Calculated properties

crystal	space group	theory	remark	highest zone-center phonon [cm⁻¹]	measured
CsNCO	R3m, #160	r²SCAN	without LO-TO splitting	2240	-
Rh2O3(II)-type Al₂O₃	-	r²SCAN	without LO-TO splitting	814	Al2O3 (corundum, R-3c): highest zone-centre phonon 751 cm⁻¹ (ceramic, Raman backscattering)